AgPdZr₄ in P4/mmm; r²SCAN; resistivity times mean free path, ρλ (along c): 29.14 10⁻¹⁶ Ω m²
Ba3Ag2Cd2As4 in P-3m1; PBEsol+D3(BJ) (remark: doubtful: it includes the strain energy of another functional's geometry); formation energy: -0.7 eV per atom
Cl₄GaIn₂Na in P2/m; DFT-LDA; volume: 25 Å³ per atom
ordered Cd₀.₇₅Mg₀.₂₅S₀.₂₅Te₀.₇₅ in P3m1; DFT-LDA (remark: doubtful: it includes the strain energy of another functional's geometry); formation energy: -0.5 eV per atom
BiGaO₄ in Cmmm, [100], [001] shear strain component = +4.5%; MACE-MPA-0 (machine-learned potential); energy relative to the unstrained cell: 3.607 meV/atom; shear stress: 2.065 GPa
WCu5 in Cmmm; DFT-LDA; density of states within about 0.2 eV of the Fermi level: 0.690 states/eV per atom
rutile-type zirconium oxide, (001) plane strained biaxially by +2%; rigid-ion Morse (force field); volume: 13 Å³ per atom; vs observed: unstrained ZrO2 (P21/c): volume = 11.74 Å³/atom (diffraction)
BaCa₂S₃ in Immm; PET-OMAD-S (machine-learned potential); formation energy: -2.1 eV per atom
Au₂Cs₃I in Immm, at the lattice parameters of Cs₃Au₂Br; MACE-MPA-0+D3(BJ) (machine-learned potential); lowest optical phonon at the zone centre (negative if imaginary): 18.48 cm⁻¹
Al₄SrZn₃ in P4/mmm; DFT-LDA; density of states within about 0.2 eV of the Fermi level: 0.304 states/eV per atom
ordered TiMoSe₂.₅Te₁.₅ in P3m1; r2SCAN+rVV10 (remark: without LO-TO splitting); highest zone-center phonon: 335 cm⁻¹
BeSb₂Sr₂ in Cmc2₁; revTPSS; density of states within about 0.2 eV of the Fermi level: 0.093 states/eV per atom
IrMo₂Rh in P4/mmm, (001) plane strained biaxially by +0.8%; MACE-MPA-0 (machine-learned potential) (remark: without LO-TO splitting); highest zone-center phonon: 147 cm⁻¹
AuPd₂Zn in I4/mmm; optB88-vdW; volume: 16 Å³ per atom
CsRbMg2Cl6 in Fm-3m; PET-OMAD-S (machine-learned potential); transverse speed of sound in a polycrystal: 2.581 km/s; elastic Debye temperature: 291.6 K
ordered Ga₀.₇₅Al₀.₂₅P₀.₅Sb₀.₅ in P3m1, +1% strain applied along the [11-20] axis; r²SCAN; lattice constant a: 4.091 Å; lattice constant c: 13.54 Å; density: 4.554 g/cm³; mean distance to the nearest neighbour: 2.449 Å; shortest distance from Sb to its first shell of neighbours: 2.575 Å; longest distance from Sb to its first shell of neighbours: 2.653 Å
Al₂Mn₃Ti₆Tl in Cmmm; PET-OMat-S (machine-learned potential); shear modulus (Hill average): 54.47 GPa; Young's modulus (Hill average): 143.5 GPa; Poisson's ratio (Hill average): 0.317; longitudinal speed of sound in a polycrystal: 5.636 km/s; transverse speed of sound in a polycrystal: 2.916 km/s; elastic Debye temperature: 391.1 K
3R-niobium(IV) sulfide in R3m, [11-20], [0001] shear strain component = +1.5%; rVV10 (remark: without LO-TO splitting); highest zone-center phonon: 370 cm⁻¹; vs observed: unstrained NbS2 (3-layer polytype, R3m): highest zone-centre phonon = 450 cm⁻¹ (Raman spectroscopy)
kesterite-type copper zinc tin sulphide; PET-OMAD-S (machine-learned potential) (remark: without LO-TO splitting); highest zone-center phonon: 334 cm⁻¹; vs observed: highest zone-centre phonon = 352 cm⁻¹ (single crystal, polarised Raman scattering)
Cd₅HgS₅Se in P3m1; Stillinger-Weber (force field) (remark: without LO-TO splitting); highest zone-center phonon: 379 cm⁻¹
CsRb3Sb2F10 in Amm2; r²SCAN; volume: 20 Å³ per atom
AlBiO₆Zn₂ in R3; r2SCAN+D4; electron effective mass: 0.25 electron masses
ordered Sn₀.₃₇₅Ge₀.₂₅Si₀.₃₇₅ in Cm; SG4; formation energy: 0.1 eV per atom
CsKAgSb in P21/m; GGA-PBEsol; formation energy: -0.4 eV per atom
Na4AgI5 in Immm; r²SCAN; formation energy: -1.4 eV per atom
Al₅N₆Sc in P31m; HSE; calculated smallest direct gap: 5.252 eV; hole mass (harmonic mean over directions): 1.073 m_e
Ca₂F₂S in P-3m1, [0001], [1-100] shear strain component = +4.5%; r²SCAN; mean distance to the nearest neighbour: 2.429 Å; shortest distance from S to its first shell of neighbours: 2.793 Å; longest distance from S to its first shell of neighbours: 2.865 Å
ordered Hf₀.₅Ti₀.₅Zn in Fm-3m; GGA-PBEsol; volume: 16 Å³ per atom
ordered Cs₀.₅Rb₀.₅PbBr₃ in Pmn2₁; r²SCAN; mean electronic relative permittivity: 3.668; long-wavelength refractive index (mean over directions): 1.915
BaCoNiO₆Sr in F-43m; GGA-PBEsol; density of states within about 0.2 eV of the Fermi level: 0.726 states/eV per atom; spin polarisation near the Fermi level: -72.12 %; shear modulus (Hill average): 65.96 GPa; Young's modulus (Hill average): 174.3 GPa; elastic constant C11: 208.0 GPa; elastic constant C12: 139.3 GPa
Pb2Hg2S3Se in R-3m; r2SCAN+rVV10 (remark: doubtful: it includes the strain energy of another functional's geometry); formation energy: -0.4 eV per atom
AcBrGeMg in R-3m, at 0.5 GPa; r2SCAN+D3(BJ)-ATM; volume: 30 Å³ per atom